Task: estimate the SevenNet-l3i5 (machine-learned potential) result for orthorhombic barium calcium sulfide (BaCa₂S₃) [#71].
Answer: min. optical phonon freq. at Γ (imag. as negative) -25.66 cm⁻¹

Task: estimate the r2SCAN result for cubic ordered Na₀.₅K₀.₅In₀.₅Ga₀.₅F₃ [#216].
Answer: mass per unit volume 4.175 g/cc, mean nearest-neighbour distance 2.144 Å, cell parameter a 8.309 Å, average distance between In and its 12 nearest neighbours 2.943 Å and average distance between K and its 12 nearest neighbours 2.943 Å

Q: What does PBEsol give for HInO2 [R3m]?
A: The calculated band gap E_g is 2.2 eV.
In experiments on HInO2 (Pmn21), the optical gap is 3.7 eV (at an unstated temperature, by diffuse reflectance, on a powder).

Q: What does MACE-MPA-0+D3(BJ) (machine-learned potential) give for trigonal ordered Sn₀.₇₅Ge₀.₂₅S₀.₅Se₁.₅ [#156]?
A: The incompressibility is 31 GPa.